| Formula | Space group | System | measured | Method | Remark | Result |
|---|---|---|---|---|---|---|
| Cu<sub>2</sub>NiSn | F-43m | at 10 GPa | Cu2NiSn (Fm-3m) at ambient pressure: volume = 13.26 Å³/atom (diffraction) | PET-OMat-S (machine-learned potential) | - | volume 13.0 Å³ per atom |
| NbV | Cmmm | +2.4% biaxial strain in the (010) plane | - | MACE-MPA-0 (machine-learned potential) | - | energy relative to the unstrained cell 9.297 meV/atom; mean in-plane stress, positive in tension 3.447 GPa |
| YRh<sub>2</sub>Ge<sub>2</sub> | I4/mmm | - | - | GGA-PBEsol | - | resistivity times mean free path, ρλ (along c) 10.84 10⁻¹⁶ Ω m² |
| MnZnSe<sub>2</sub> | P3m1 | - | - | GGA-PBE | - | largest spin moment on one atom 4.240 μB |
| ordered HfSe<sub>0.75</sub>S<sub>1.25</sub> | P3m1 | - | - | PBE+D3(BJ) | - | calculated smallest direct gap 0.794 eV |
| zinc blende ZnS | F-43m | +1.5% biaxial strain in the (001) plane | - | PET-OMat-S (machine-learned potential) | - | energy relative to the unstrained cell 2.504 meV/atom; mean in-plane stress, positive in tension 1.328 GPa |
| GaZnInO<sub>4</sub> | R3m | on the lattice of GaCdInO4 | - | GGA-PBEsol | doubtful | hole mass (harmonic mean over directions) 0.831 m_e |
| PbSn<sub>4</sub>Te<sub>5</sub> | I4/mmm | - | - | PET-OMAD-S (machine-learned potential) | - | volume 31.5 Å³ per atom |
| Ti2Sn3S10 | C2/m | +0.75% uniaxial strain along [010] | - | rev-vdW-DF2 | - | volume 21.9 Å³ per atom |
| Mg<sub>3</sub>HgSeTe<sub>3</sub> | R3m | on the lattice of Cd3HgSeTe3 | - | PBEsol0 | - | calculated smallest direct gap 2.073 eV |
| α-cristobalite GeO2 | P41212 | - | GeO2 (P42/mnm): volume = 9.20 Å³/atom (diffraction) | DFT-LDA | - | volume 13.7 Å³ per atom |
| Sr<sub>2</sub>NbTiO<sub>6</sub> | P4/mmm | - | - | MACE-MPA-0 (machine-learned potential) | - | volume 13.0 Å³ per atom |
| SnGe | F-43m | - | - | GGA-PBE | - | volume 30.0 Å³ per atom |
| InGaAl2Sb4 | P-4m2 | - | - | DFT-LDA | - | mean electron effective mass 0.11 electron masses |
| In<sub>7</sub>GaP<sub>4</sub>As<sub>4</sub> | Pmm2 | - | - | GGA-PBE | - | longest distance from As to its first shell of neighbours 2.666 Å |
| Ta<sub>2</sub>WC<sub>3</sub> | P-3m1 | - | - | r²SCAN | - | volume 10.9 Å³ per atom |